Calculated properties

## B5N3PAs (Imm2), biaxial ε∥ = +3%, (100) plane
PBEsol results
lowest q = 0 optical phonon frequency ν_opt (minus sign if imaginary): 154.1 cm^-1

## Sc2IrAg (Fm-3m)
HSE06 results
density of states within about 0.2 eV of the Fermi energy: 0.431 states/eV per atom
Fermi velocity averaged over the Fermi surface: 5.977 10⁵ m/s

## ordered SiTe0.5S1.5 (Cm)
HSE06+D3 results
computed bandgap energy: 2.99 eV

## TlScF6 (R-3), pressurized to 5 GPa
MACE-MPA-0 (machine-learned potential) results
volume: 13.8 Å³/atom

## In2Ga3P3Bi2 (R3m)
PET-MAD-S 1.6 (machine-learned potential) results
volume: 26.7 Å³/atom

## KF2 (I4/mmm)
r²SCAN+D3(BJ)-ATM results
volume: 16.0 Å³/atom

## NaHSe (sodium hydrogen selenide) (P21/m)
r²SCAN results
lowest q = 0 optical phonon frequency ν_opt (minus sign if imaginary): 54.16 cm^-1

## MgSc3Cu2 (P4/mmm)
AM05 results
density of states within about 0.2 eV of the Fermi energy: 0.772 states/eV per atom

## Hf3Nb5Ru4 (I4/mmm), ε_[001] = +2%, uniaxial
HSE06 results
computed bandgap energy: 0.00 eV

## marcasite-type ruthenium diarsenide (Pnnm), ε_[001] = +1%, uniaxial
PET-OMat-S+D3(BJ) (machine-learned potential) results
lattice thermal conductivity (κxx + κyy + κzz)/3 at 300 K: 35.02 W/(m·K)
isotropic average of the lattice thermal conductivity tensor at 300 K in the absence of isotopic disorder: 37.26 W/(m·K)
observed: unstrained RuAs2 (Pnnm): thermal conductivity = 16 W/(m K) (polycrystal, 295 K, laser flash)

## KLiSe (P4/nmm)
PBEsol results
enthalpy of formation: -1.22 eV per atom

## Nb3TiRh2 (P4mm)
PBEsol results
bulk modulus: 207 GPa

## ZrAuAl (F-43m)
r²SCAN results
remark: doubtful
lattice thermal conductivity (κxx + κyy + κzz)/3 at 300 K: 20.39 W/(m·K)
isotropic average of the lattice thermal conductivity tensor at 300 K in the absence of isotopic disorder: 20.62 W/(m·K)

## HfTiPd2W2 (Imm2)
optB86b-vdW results
density of states within about 0.2 eV of the Fermi energy: 1.052 states/eV per atom

## chalcopyrite AgAlS2 (I-42d)
AM05 results
remark: without LO-TO splitting
top zone-centre optical mode: 431 cm^-1

## ScZn3InO6 (R3m)
PBEsol results
lowest q = 0 optical phonon frequency ν_opt (minus sign if imaginary): 54.89 cm^-1
ε∞ (isotropic average): 4.733
polarization-averaged long-wavelength refractive index: 2.176